Simulation summary

| Formula | Symmetry | Functional | Result | experimental value |
|---|---|---|---|---|
| Sr<sub>24</sub>GaIr<sub>7</sub>O<sub>48</sub> | P-1, #2 | r²SCAN | bulk modulus 99 GPa | - |
| NaVO<sub>2</sub>F<sub>2</sub> | P2<sub>1</sub>, #4 | r²SCAN+rVV10 | volume 12 Å³ per atom | volume 12.96 Å³/atom (diffraction) |